Simulation summary

With hybrid DFT (HSE06), we obtain for alpha-AgGaO2 (+1% uniaxial strain along [11-20]) (remark: without LO-TO splitting) a highest phonon wavenumber at q = 0 (without LO–TO splitting) of 673 cm-1. As measured, unstrained AgGaO2 (3-layer polytype, R-3m) has a highest zone-centre phonon of 674 cm⁻¹ (powder, Raman).
Calculations on MgAl2O4 [Imma] with PET-OMAD-S (machine-learned potential) yield a directionally averaged lattice thermal conductivity κ_L at room temperature of 43.20 W/m-K and an isotopically pure lattice thermal conductivity κ_pure at room temperature, averaged over x, y and z of 44.03 W/m-K. In the lab, MgAl2O4 (Fd-3m) shows a thermal conductivity of 15 W/(m K) (ceramic).
Calculations on Li3UO4 [I4/mmm] with hybrid DFT (HSE06) yield a theoretical VBM–CBM gap of 3.4 eV.
With LAK, we obtain for Ir2Si [Fm-3m] a formation enthalpy of -0.6 eV/atom.
With DFT-PBEsol, we obtain for Hf2SnN [R3m] a lowest ω_opt(Γ) (< 0 if imaginary) of 81.80 cm-1, a phonon-limited in-plane resistivity ρ_ab at room temperature of 11.85 uOhm cm, a 300 K lattice-scattering resistivity along c of 38.80 uOhm cm, an electron-phonon coupling parameter of 0.403 and an electronic MFP λ_e (T = 300 K) of 8.426 nm.
With TPSS, we obtain for YAl2 [P6/mmm] (+1% biaxial strain in the (0001) plane) a V/N of 21 Å³ per atom.
Calculations on CdCu2O3 [Pmmn] with DFT (LDA) yield a V/N of 11 Å³ per atom.
Calculations on PbGe8Si3 [P3m1] with PET-OMAD-S (machine-learned potential) yield a C44 of 29.61 GPa, a Hill-averaged Poisson ratio of 0.259, a speed of sound (longitudinal, polycrystalline) of 4.617 km/s, a polycrystalline transverse sound velocity of 2.632 km/s and a Debye temperature from elastic constants of 305.1 K.
Calculations on RbHgF [P4/nmm] with DFT-PBEsol yield a V/N of 25 Å³ per atom.
With PET-MAD-S 1.6+D3(BJ) (machine-learned potential), we obtain for Li2CaMgBr4Cl2 [P1] (+2% uniaxial strain along [010]) a V/N of 24 Å³ per atom.
Calculations on Al6P2AsSb3 [P3m1] (-1.5% biaxial strain in the (11-20) plane) with HISS yield a theoretical direct band gap of 1.115 eV, a strain energy per atom of 5.332 meV atom⁻¹ and an average in-plane stress (σ_xx + σ_yy)/2 (tensile > 0) of -2.309 GPa.
Calculations on K2TiCl2I4 [C2/m] (on the lattice of K2HfCl2I4) with HLE16 yield a theoretical VBM–CBM gap of 0.9 eV.
With DFT-PBEsol, we obtain for Sn5Ge3 [P1] (remark: without LO-TO splitting) a highest phonon wavenumber at q = 0 (without LO–TO splitting) of 227 cm-1.
With DFT (r2SCAN), we obtain for Zn5Se2Te3 [R3m] a V/N of 26 Å³ per atom.
Calculations on CrNiP [P-62m] with SevenNet-l3i5 (machine-learned potential) yield a V/N of 11 Å³ per atom.
Calculations on PbSnO3 [R-3] (at 3 GPa) with HSEsol yield a theoretical direct band gap of 4.106 eV. As measured, PbSnO3 (Fd-3m) at ambient pressure has a band gap of 2.8 eV (powder, UV-vis diffuse reflectance).
Calculations on LiInTe2 [P-3m1] (+1.5% uniaxial strain along [11-20], other dimensions held) with r2SCAN+rVV10 yield a strain energy per atom of 1.334 meV atom⁻¹ and a σ_uniaxial (tensile > 0) of 1.038 GPa.
With DFT-PBEsol, we obtain for CdZn3S4 [Amm2] (-0.8% biaxial strain in the (001) plane) a lowest ω_opt(Γ) (< 0 if imaginary) of 47.74 cm-1, a mean clamped-ion dielectric constant of 6.199 and a n_∞ (orientational average) of 2.490.
With DFT-PBEsol, we obtain for Hf2GeAs3 [P-4m2] (remark: doubtful) a ρ_0λ along c of 38.01 10⁻¹⁶ Ω m².
With r2SCAN+D3(BJ), we obtain for Ta6Te3S [Amm2] (-3% uniaxial strain along [010]) a V/N of 21 Å³ per atom.
With hybrid DFT (HSE06), we obtain for BaTaNbF6 [P312] a calculated density of 6.439 g/cm³, a ⟨d_NN⟩ of 2.223 angstrom, a unit-cell edge length a of 4.761 angstrom, a c-axis lattice parameter of 6.900 angstrom, an average distance between Ta and its 6 nearest neighbours of 2.177 angstrom and an average distance between Nb and its 6 nearest neighbours of 2.212 angstrom.
Calculations on Nb2TiMo [Cmm2] with MS-PBEl yield a V/N of 17 Å³ per atom.
Calculations on Sc2RuFe [P4/mmm] with DFT-PBEsol yield a calculated density of 6.598 g/cm³, a ⟨d_NN⟩ of 2.722 angstrom, a unit-cell edge length a of 3.153 angstrom, a c-axis lattice parameter of 6.250 angstrom and an average nearest-neighbor distance at the 8-coordinate Fe site of 2.722 angstrom.
Calculations on KMgCuS2 [P2/c] (at 3 GPa) with DFT (r2SCAN) (remark: without LO-TO splitting) yield a highest phonon wavenumber at q = 0 (without LO–TO splitting) of 428 cm-1.